Calculations on Pt$_{2}$Pd$_{4}$La$_{9}$ [P1, triclinic] with r²SCAN yield an average volume per atom of 28.1 Å3/atom.
Calculations on rock-salt RbF [Fm-3m] with GGA-PBE yield an average volume per atom of 23.7 Å3/atom. Measurements on it find a volume of 22.43 Å³/atom (diffraction).
With PET-OMat-S (machine-learned potential), we obtain for Sn$_{8}$AuPd [C222, orthorhombic] an average volume per atom of 25.7 Å3/atom.
With LDA, we obtain for Sn3PbGe2Si2 [Fmm2] an average volume per atom of 27.5 Å3/atom.
With GGA-PBEsol, we obtain for PdNbSi [Pnma, orthorhombic] an average volume per atom of 14.8 Å3/atom.
Calculations on brucite H$_{2}$MgO$_{2}$ [P-3m1, trigonal] with MACE-MPA-0+D3(BJ) (machine-learned potential) yield an average volume per atom of 8.0 Å3/atom. In the lab, H2MgO2 (P-3m1) shows a volume of 8.15 Å³/atom (diffraction).
With GGA-PBEsol, we obtain for ordered ZnSnAs$_{0.5}$P$_{1.5}$ [C2, monoclinic] an average volume per atom of 22.9 Å3/atom.
Calculations on Pb6S3SeTe2 [C2/m] with GGA-PBE yield an average volume per atom of 30.2 Å3/atom.
With LDA, we obtain for ordered In$_{0.5}$Ga$_{0.5}$AlO$_{3}$ [R3, rhombohedral] an average volume per atom of 10.1 Å3/atom.
Calculations on AlIn$_{2}$P$_{2}$As [I-4m2, tetragonal] with GGA-PBEsol yield an average volume per atom of 24.4 Å3/atom.
Calculations on NbMoW2Se8 [Pmm2] with r2SCAN+D3(BJ) yield an average volume per atom of 20.8 Å3/atom.
Calculations on spinel Ni$_{2}$ZnO$_{4}$ with CHGNet 0.3.0 (machine-learned potential) yield an average volume per atom of 10.3 Å3/atom.
With GGA-PBE, we obtain for HgNa$_{2}$O$_{2}$ [I4/mmm, tetragonal] an average volume per atom of 16.2 Å3/atom. In the lab, it shows a volume of 15.58 Å³/atom (diffraction).
Calculations on ordered Mg$_{0.2}$Zn$_{0.8}$O [Cm, monoclinic] with SevenNet-0 (machine-learned potential) yield an average volume per atom of 12.4 Å3/atom.
Calculations on ordered Ge$_{0.125}$Si$_{0.875}$ [C2/m, monoclinic] with r²SCAN yield an average volume per atom of 20.4 Å3/atom.
Calculations on InKTe$_{2}$ [I4/mcm, tetragonal] with r²SCAN yield an average volume per atom of 35.2 Å3/atom. In experiments on it, the volume is 33.78 Å³/atom (296 K, diffraction).
With MACE-MPA-0 (machine-learned potential), we obtain for ordered In$_{0.5}$Ga$_{1.5}$O$_{3}$ [R3, rhombohedral] an average volume per atom of 10.7 Å3/atom.
Calculations on CuSe [P4/nmm] with PBE+D3(BJ) yield an average volume per atom of 18.0 Å3/atom. Measurements on CuSe (P63/mmc) find a volume of 19.31 Å³/atom (diffraction).
With GGA-PBEsol, we obtain for Ta2WSi6 [C222] an average volume per atom of 14.0 Å3/atom.
Calculations on Li2VO3 [Cc] with MACE-MPA-0 (machine-learned potential) yield an average volume per atom of 9.0 Å3/atom.
With PET-OMat-S (machine-learned potential), we obtain for FeCo [P2/c, monoclinic] an average volume per atom of 11.4 Å3/atom. In experiments on FeCo (Pm-3m), the volume is 11.66 Å³/atom (diffraction).
Calculations on Li2TiO3 [Immm] with rigid-ion Morse (force field) yield an average volume per atom of 8.8 Å3/atom. Experiment gives Li2TiO3 (C2/c) a volume of 8.86 Å³/atom (diffraction).
With PET-OMat-S (machine-learned potential), we obtain for ScIn$_{2}$SbSe$_{3}$Te$_{3}$ [Imm2, orthorhombic] an average volume per atom of 29.4 Å3/atom.
Calculations on 3C-SiC [F-43m, cubic] with PET-OMat-S (machine-learned potential) yield an average volume per atom of 10.5 Å3/atom. Measurements on it find a volume of 10.35 Å³/atom (diffraction).
Calculations on NbTaMgO$_{6}$ [P-42$_{1}$m, tetragonal] with SevenNet-l3i5 (machine-learned potential) yield an average volume per atom of 11.8 Å3/atom.
Calculations on BiInCs$_{2}$Br$_{4}$Cl$_{2}$ [I4/mmm, tetragonal] with PET-OMat-S (machine-learned potential) yield an average volume per atom of 41.4 Å3/atom.
With MACE-MPA-0 (machine-learned potential), we obtain for Hf2Co3GeSi3 [Amm2] an average volume per atom of 14.1 Å3/atom.
With SevenNet-0 (machine-learned potential), we obtain for Ni$_{2}$Fe$_{3}$ [C2/m, monoclinic] an average volume per atom of 11.4 Å3/atom.
With GGA-PBEsol, we obtain for Ta2TiC3 [P-3m1] an average volume per atom of 10.7 Å3/atom.
Calculations on Si2GeC [P-4m2] with GFN1-xTB (tight binding) yield an average volume per atom of 16.3 Å3/atom.
Calculations on YSc2AlN4 [P2/m] with SevenNet-l3i5 (machine-learned potential) yield an average volume per atom of 11.8 Å3/atom.
With PET-MAD-S 1.6 (machine-learned potential), we obtain for Ga$_{4}$Ta$_{2}$ScYAs$_{4}$ [C222, orthorhombic] an average volume per atom of 17.7 Å3/atom.